DFT results

Measurements on MnAlGe (Cu2Sb type, P4/nmm) at ambient pressure find a saturation moment per atom of 0.567 μB. Cu2Sb-type MnAlGe (P4/nmm) (at 10 GPa) was studied in HSE06, where its net magnetic moment equals 1.08 μB per atom.

Within r²SCAN, FePb2 (I4/mcm) is found to have a net magnetic moment of 0.94 μB per atom.

Hf2Co3Al (Cmmm, no. 65) was studied in r²SCAN, where its net magnetic moment equals 0.34 μB per atom.

Within WC, CoPt2Ni (P2/m, no. 10) ((001) biaxial strain, ε = +2.4%) is found to have a net magnetic moment of 0.81 μB per atom.

Ti2CuAl3 (R-3m, no. 166) ((11-20) biaxial strain, ε = +1.5%) was studied in LDA, where its net magnetic moment equals 0.00 μB per atom.

Ba2VO4 (I4/mmm, no. 139) was studied in PBEsol+SOC, where its net magnetic moment equals 0.11 μB per atom.

Within SOGGA, Ti3Zn2Cd (Cmmm) is found to have a net magnetic moment of 0.22 μB per atom.

Within rVV10, HfVS2Se2 (P2/m) is found to have a net magnetic moment of 0.18 μB per atom.

MnCN2 (P-6m2) (on the lattice of FeCN2) was studied in GGA-PBEsol, where its net magnetic moment equals 0.00 μB per atom.

Within r²SCAN, CoMoN2 (P6_3/mmc, no. 194) is found to have a net magnetic moment of 0.75 μB per atom.

Within optB86b-vdW+U, Cd2VO4 (C2/m, no. 12) is found to have a net magnetic moment of 0.14 μB per atom.

Within HSE06, EuTi2Ir2 (I4/mmm) is found to have a net magnetic moment of 1.47 μB per atom.

TaVMoS6 (P3m1, no. 156) was studied in rVV10, where its net magnetic moment equals 0.10 μB per atom.

Ca2ZrFeO6 (Fm-3m, no. 225) (same cell size and shape as Ba2ZrFeO6) was studied in MS-B86bl, where its net magnetic moment equals 0.20 μB per atom.

gamma′-TiCo3 ((001) biaxial strain, ε = -1.5%) was studied in AM05+SOC, where its net magnetic moment equals 0.67 μB per atom.

Experimentally, unstrained CoPd3 (alloy, Fm-3m) has a saturation moment per atom of 0.85 μB (magnetic induction). CoPd3 (P4/mmm) (+1% biaxial strain in the (001) plane) was studied in LDA, where its net magnetic moment equals 0.71 μB per atom.

Within r²SCAN, CsCl-type iron monoaluminide is found to have a net magnetic moment of 0.40 μB per atom.

Experimentally, unstrained MnAu4 (Ni4Mo type, I4/m) has a saturation moment per atom of 0.83 μB (0 K, ordered state). Within HSE06, MnAu4 (I4/m, no. 87) (same cell size and shape as TiAu4) is found to have a net magnetic moment of 0.89 μB per atom.

NiCu (R-3m) was studied in r²SCAN, where its net magnetic moment equals 0.31 μB per atom.

Mn3Ag3O4 (R-3m, no. 166) was studied in GGA-PBEsol (remark: not the ground state), where its net magnetic moment equals 1.40 μB per atom.

K3CrMo2O6 (C2/m) was studied in HSE06 (remark: not the ground state; doubtful: the cell isn't fully relaxed), where its net magnetic moment equals 0.08 μB per atom.

CsRbNiO2 (Cmcm, no. 63) was studied in r2SCAN50, where its net magnetic moment equals 0.40 μB per atom.

Ni2Cl5F3 (Cm, no. 8) (same cell size and shape as Pd2Cl5F3) was studied in GGA-PBEsol, where its net magnetic moment equals 0.20 μB per atom.

Within PBEsol+SOC, LiCo2GaO4 (I-42m) is found to have a net magnetic moment of 0.00 μB per atom.